Crystal	Functional	Pressure derivative of the highest mode frequency [cm-1/GPa]	Grüneisen parameter γ_i of the highest-wavenumber mode	Minimum phonon Gruneisen parameter with a low-frequency cutoff of 50 cm-1	K [GPa]	measured
CrVO4-type indium orthophosphate	DFT-r2SCAN	4.8	0.39	-2.1	94	bulk modulus = 97 GPa (powder, synchrotron XRD in a diamond anvil cell)